stannite Cu2ZnSnSe4 by HSE06+D3 → formation energy -0.48 eV per atom [lab value: Cu2ZnSnSe4 (I-4): formation enthalpy -391.91 kJ/mol (298 K, calorimetry from elements)]
rock-salt YbS by PBE+D3 → formation energy -2.26 eV per atom [lab value: formation enthalpy -97.9 kcal/mol (298 K)]
PtAs2 (Pa-3) by r2SCAN, corrected for spin-orbit coupling → formation energy -0.59 eV per atom [lab value: formation enthalpy -175.7 kJ/mol (powder, 298 K, torsion effusion decomposition pressures)]
Sc5Ga3 (P63/mcm) by MS2 → formation energy -0.55 eV per atom [lab value: formation enthalpy -475.2 kJ/mol (powder, 298 K, direct synthesis calorimetry)]